r2SCAN gives Sr2InF7 (#39) an average volume per atom of 13.7 Å³/atom. Experiment gives Sr2InF7 (P21/c) a volume of 13.81 Å³/atom (diffraction).

r2SCAN+U gives NaBaVO4 (sodium barium orthovanadate) (#143) an average volume per atom of 15.2 Å³/atom.